DFT results

r2SCAN meta-GGA run on CeWO4Cl (Pc) finished: spin magnetic moment of Ce = 0.95 μB
r2SCAN+rVV10 run on Ta4AlC3 (P63/mmc) finished: second-order elastic constant C33 = 451 GPa, second-order elastic constant C44 = 148 GPa, second-order elastic constant C66 = 178 GPa
HSE06 hybrid DFT run on FeAl2O4 (Fd-3m) finished: calculated bandgap = 3.42 eV
r2SCAN0 run on cubic Mg2Sn finished: bulk modulus B0 = 49 GPa; vs measured: bulk modulus 41.66 GPa (298 K, adiabatic)
HSEsol run on NaAsS2 (P21/c) finished: formation enthalpy = -0.67 eV per atom
HSE06 hybrid DFT run on YNiSb (F-43m), based on the r2SCAN crystal structure finished: calculated minimum direct band gap = 1.50 eV
LAK run on HfAu2 (I4/mmm) finished: total magnetic moment per atom = 0.07 μB per atom
vdW-DF2 run on ZrSi2 (Cmcm) finished: second-order elastic constant C33 = 228 GPa, second-order elastic constant C44 = 78.1 GPa, second-order elastic constant C66 = 81.1 GPa
PBE0 run on B6O (R-3m) finished: lattice parameter along the a axis = 5.358 Å, unit cell dimension c = 12.260 Å; vs measured: a = 5.367, c = 12.325 Å
RPBE run on CsCl-type LaAg (Pm-3m) finished: aggregate shear modulus = 15.1 GPa, aggregate Young's modulus = 40.8 GPa, aggregate Poisson's ratio = 0.349, second-order elastic constant C11 = 57.8 GPa, second-order elastic constant C12 = 38.6 GPa, second-order elastic constant C13 = 38.6 GPa; vs measured: C11 60.3 GPa (270 K, elastic constant measurement), C12 43.2 GPa (270 K, elastic constant measurement)
rVV10 run on NaCl-type CsH finished: second-order elastic constant C33 = 30.0 GPa, second-order elastic constant C44 = 5.0 GPa, second-order elastic constant C66 = 5.0 GPa
DFT (PBEsol) run on rock-salt RbBr finished: frequency of the highest optical mode at Γ with LO–TO splitting = 122 cm⁻¹, zone-centre longitudinal optic mode frequency = 122 cm⁻¹; vs measured: zone-centre LO phonon 127 cm⁻¹ (infrared reflectivity oscillator fit)
revPBE+D3 run on Sc3CrO6 (R-3) (remark: the highest of several in any direction) finished: zone-centre longitudinal optic mode frequency = 716 cm⁻¹
vdW-DF3-opt2 run on CaWO4 (I41/a) finished: calculated minimum direct band gap = 4.02 eV
RPBE run on EuBiW2O9 (Pnma) finished: total magnetic moment per atom = 0.46 μB per atom
r2SCAN+U run on type-a KCuF3 finished: spin magnetic moment of Cu = 0.79 μB; vs measured: ordered moment 0.49 μB (for Cu)
r2SCAN meta-GGA run on Cs2Cd3Te4 (Ibam) finished: cell volume per atom = 39.5 Å^3/atom; vs measured: volume 37.08 Å³/atom (diffraction)
r2SCAN+rVV10 run on AuCu3-type LuPd3 finished: lattice parameter along the a axis = 4.029 Å; vs measured: a = 4.029 Å (diffraction)
DFT (PBE) run on chalcopyrite CuAlSe2 finished: lattice parameter along the a axis = 5.646 Å, unit cell dimension c = 11.156 Å; vs measured: a = 5.61 Å (298 K)
vdW-DF3-opt2 run on fluorite-type AuGa2 finished: cell volume per atom = 19.6 Å^3/atom; vs measured: volume 18.57 Å³/atom (diffraction)
r2SCAN meta-GGA run on ReO3-type ScF3, based on the r²SCAN-rVV10 crystal structure (remark: of the electrons alone, at long wavelengths) finished: real part of the refractive index = 1.46, linear birefringence = 0.000; vs measured: refractive index 1.401 (at 589 nm)
rVV10 run on Th2Se5 (Pbcn) finished: calculated minimum direct band gap = 0.65 eV
r2SCAN meta-GGA run on pyrope garnet Mg3Al2Si3O12 finished: formation enthalpy = -3.11 eV per atom; vs measured: formation enthalpy -1484.9 kcal/mol (298 K)
AM05 run on fluorite-type LaH2 (Fm-3m) finished: cell volume per atom = 14.7 Å^3/atom; vs measured: volume 15.17 Å³/atom (diffraction)